When wurtzite InAs (space group P63mc) (+0.8% biaxial strain in the (10-10) plane) is calculated with SCAN+rVV10, the volume is 28 Å3/atom. Experimentally, unstrained InAs (F-43m) has a volume of 27.79 Å³/atom (diffraction). We ran r2SCAN on MgZnSe2 (space group P4/mmm, no. 123) and found that its volume is 20 Å3/atom. We ran HSE06 on SrSiO3 (space group Pm-3m, no. 221) (-1% biaxial strain in the (001) plane) and found that its volume is 10 Å3/atom. In the lab, unstrained SrSiO3 (C2/c) shows a volume of 14.92 Å³/atom (293 K, diffraction). We ran r2SCAN on MnFe3Pd3Ni (space group Pmm2, no. 25) and found that its volume is 13 Å3/atom. We ran rVV10 on C7H9NO6S (space group P-1, no. 2) (at 1.5 GPa) and found that its volume is 9 Å3/atom. In experiments on C7H9NO6S (P-1) at ambient pressure, the volume is 9.66 Å³/atom (293 K, diffraction). We ran r2SCAN on L12 Pt3In (space group Pm-3m) (-1.6% uniaxial strain along [110]) and found that its volume is 16 Å3/atom. Experimentally, unstrained Pt3In (Pm-3m) has a volume of 15.86 Å³/atom (diffraction). We ran PBEsol on RhCu11 (space group C2/m) and found that its volume is 12 Å3/atom. When NiIn4 (space group I4/mmm, no. 139) is calculated with PET-OMat-S (machine-learned potential), the volume is 23 Å3/atom. We ran LDA on ZnRhSi2 (space group P4/nmm) (+3% uniaxial strain along [010]) and found that its volume is 14 Å3/atom. When Ga3BN2As2 (space group Pm) is calculated with PBEsol, the volume is 14 Å3/atom. When Cu2GeS3 (space group Imm2, no. 44) (at 2.5 GPa) is calculated with PET-OMAD-S (machine-learned potential), the volume is 17 Å3/atom. We ran MACE-MPA-0 (machine-learned potential) on Hg2GeTe4 (space group I-4) and found that its volume is 35 Å3/atom.